Calculated properties

According to MACE-MPA-0 (machine-learned potential), Ga5BiAl2O12 in R3 has a volume of 10.4 Å³/atom.

At the SevenNet-0+D3(BJ) (machine-learned potential) level, BaO6SrTiZr in #85 shows a volume of 13.6 Å³/atom.

According to PET-OMat-S (machine-learned potential), CHfOSr in #160 has a volume of 15.1 Å³/atom.

At the PBE+D3(BJ) level, Mo3ReS8 in #25 (-1.5% uniaxial deformation along [100]) shows a volume of 17.0 Å³/atom.

At the GFN1-xTB (tight binding) level, As2In7P4Sb in #8 shows a volume of 27.9 Å³/atom.

At the revTPSS level, SiGe in P3m1 shows a volume of 21.5 Å³/atom.

According to optB86b-vdW, AgO3W in #221 has a volume of 12.0 Å³/atom.

At the MACE-MPA-0 (machine-learned potential) level, BaO6ReSnSr in #156 shows a volume of 20.1 Å³/atom.

At the optB88-vdW level, MoTi in #65 shows a volume of 15.9 Å³/atom.

Experimentally, AlMo4S8 (F-43m) has a volume of 17.65 Å³/atom (diffraction). According to DFT-PBEsol, AlMo4S8 in #216 has a volume of 17.3 Å³/atom.

As measured, unstrained AlAs (F-43m) has a volume of 22.67 Å³/atom (diffraction). At the PET-OMAD-S (machine-learned potential) level, rock-salt aluminum arsenide in #225 (+1.5% (001) biaxial strain) shows a volume of 18.5 Å³/atom.

According to rSCAN, Ni3PtSi4 in #36 has a volume of 12.7 Å³/atom.

In experiments on LiO4Ti2 (Fd-3m), the volume is 10.55 Å³/atom (diffraction). At the DFT-PBEsol level, spinel LiO4Ti2 shows a volume of 10.4 Å³/atom.

At the MACE-MPA-0 (machine-learned potential) level, O6PbSrTi2 in #121 shows a volume of 12.4 Å³/atom.

At the PET-MAD-S 1.6+D3(BJ) (machine-learned potential) level, SnSi2CGe2 in P3m1 (+1% biaxial strain in the (0001) plane) shows a volume of 19.5 Å³/atom.

According to DFT-PBE, GaSbP2 in P-4m2 has a volume of 25.6 Å³/atom.

When Nb2O5 (C2/c) is measured, the volume is 11.91 Å³/atom (diffraction). According to DFT-r2SCAN, B-Nb2O5 in C2/c has a volume of 12.1 Å³/atom.

In the lab, unstrained NaFeO2 (Pna21) shows a volume of 13.60 Å³/atom (diffraction). According to AM05, sodium ferrite in #12 (+2% (001) biaxial strain) has a volume of 10.8 Å³/atom.

According to MACE-MPA-0 (machine-learned potential), Bi4Ca2FeMo in #115 (under an applied pressure of 4.5 GPa) has a volume of 24.6 Å³/atom.

Experiment gives Ge (Fd-3m) a volume of 22.64 Å³/atom (298 K, diffraction). According to DFT-PBEsol, diamond-cubic germanium in #227 has a volume of 22.9 Å³/atom.

According to SCAN, C3Si5 in #35 has a volume of 12.2 Å³/atom.

At the PBEsol+U level, FeIP in #31 (+1% uniaxial deformation along [010]) shows a volume of 17.6 Å³/atom.

At the MACE-MPA-0 (machine-learned potential) level, NaLaZr2O6 in Cm shows a volume of 14.6 Å³/atom.

Experimentally, unstrained LiNbO3 (R3c) has a volume of 10.62 Å³/atom (293 K, diffraction). According to DFT-PBEsol, rhombohedral lithium niobate in #161 (+1% uniaxial deformation along [11-20]) has a volume of 10.6 Å³/atom.

According to MACE-MPA-0 (machine-learned potential), BCoFe in #46 (-0.75% (001) biaxial strain) has a volume of 8.7 Å³/atom.

When unstrained CdS (F-43m) is measured, the volume is 24.81 Å³/atom (diffraction). At the DFT-PBE level, cubic cadmium sulfide in #216 (+3% (111) biaxial strain) shows a volume of 27.1 Å³/atom.

Experiment gives unstrained K3Au3Sb2 (R-3m) a volume of 29.83 Å³/atom (diffraction). According to PET-OMat-S (machine-learned potential), K3Au3Sb2 in R-3m (+1.5% uniaxial strain along [0001]) has a volume of 32.0 Å³/atom.

According to DFT-PBE, SiSn in #44 has a volume of 29.3 Å³/atom.

According to DFT-r2SCAN, NbS3Tl in #62 has a volume of 23.6 Å³/atom.

As measured, AlN (P63mc) has a volume of 10.43 Å³/atom (diffraction). At the revPBE+D3(BJ) level, B1 aluminum nitride shows a volume of 8.0 Å³/atom.

According to PBE+U, NaO13V8 in #1 has a volume of 11.6 Å³/atom.

Measurements on unstrained InPt3 (Pm-3m) find a volume of 15.86 Å³/atom (diffraction). According to SevenNet-l3i5 (machine-learned potential), L12 InPt3 (+1.6% (111) biaxial strain) has a volume of 16.9 Å³/atom.